Computed values

Sb1 Sc2 (P4/nmm) was studied in r2SCAN+rVV10, with faces that a learned potential relaxed and DFT didn't, where its E_form of a 5 nm particle from MLFF-relaxed slabs not re-relaxed in DFT equals -0.686 eV per atom. Within r²SCAN, NaTaO₃ (sodium metatantalate) (R3̄) is found to have a V/N of 12.8 Å^3/atom. When NaTaO3 (Pnma) is measured, the volume is 11.74 Å³/atom (diffraction). Cd1 H6 I2 P2 (Cmc2₁) was studied in r2SCAN+rVV10, where its calculated band gap equals 3.45 eV. Within r2SCAN+rVV10, N1 Tl1 Zr2 (P6₃/mmc) is found to have a mass density of 9.50 g cm⁻³, a signed distance to the hull of all other phases (positive above) of -33 meV per atom, a cohesive energy Ec of 5.95 eV per atom and a DOS at EF of 0.42 per eV per atom. As measured, it has a density of 9.6 g/cm³ (M2AX (211 MAX phase), theoretical density from lattice parameters). Within r²SCAN, AlN: AlN with 1 C and 2 O added, and 2 N removed, structure 45cb59 is found to have an E_rel (start = 0) of -0.33 eV. c-GaN:Mg ([Mg] = 10^16.2 cm⁻³, growth temperature 1200 °C, anion share 1) was studied in r2SCAN, where its Fermi energy at 300 K equals 0.227 eV. Within r2SCAN, 400 °C-annealed GaAs with an AlAs content of 25% and beryllium doping of 10^18.6 cm⁻³ (growth conditions: 850 °C, anion share 0.65, 10^−1 bar hydrogen) is found to have a decimal logarithm of the hole number density per cubic centimetre of 18.60, an acceptor binding energy of 0.0296 eV, a log10 of the compensating charge density in cm⁻³ of 13.72 and a dopant supersaturation of -0.910 eV. Within r2SCAN+rVV10, the (205̄) facet of Ca3 H2 La8 N9 (C2/m) is found to have a vacuum work function of 2.20 eV. Within GGA-PBE, Pt3 Si1 (Pm3̄m) is found to have a mass density of 17.03 g cm⁻³, a cohesive energy Ec of 5.61 eV per atom and a DOS at EF of 0.37 per eV per atom. Measurements on Pt3 Si1 (α, low-temperature, GePt3 type, C2/m) find a density of 17.56 g/cm³. ThTeSe4 (Cmc21) was studied in optB86b-vdW, where its net magnetic moment μ equals 0.00 μ_B/atom. YBi2O4Cl (P4/mmm) was studied in r2SCAN+rVV10, where its net magnetic moment μ equals 0.00 μ_B/atom. Within r²SCAN, Be1 Cu2 S2 (P4₁2₁2) is found to have a net magnetic moment μ of 0.00 μ_B/atom. The (111) facet of antifluorite diiridium phosphide was studied in RPBE, where its energy of nitrogen adsorption with the revised Perdew–Burke–Ernzerhof (RPBE) functional equals 1.40 eV, its energy of oxygen adsorption with the revised Perdew–Burke–Ernzerhof (RPBE) functional equals 1.42 eV and its RPBE adsorption energy of N relative to that of O equals -0.02 eV. Within r2SCAN+rVV10, Ba2 Cu1 I1 O2 (C2/m) is found to have an E_form of -2.14 eV per atom. Within r2SCAN+rVV10, Ge3 N6 W1 (P3̄1m) (no spin) is found to have a calculated direct gap Eg^dir of 2.06 eV. K7NaSc8Cl16F16 (Fmm2) was studied in r²SCAN, where its shear elastic modulus equals 19 GPa and its Young's modulus E equals 45 GPa.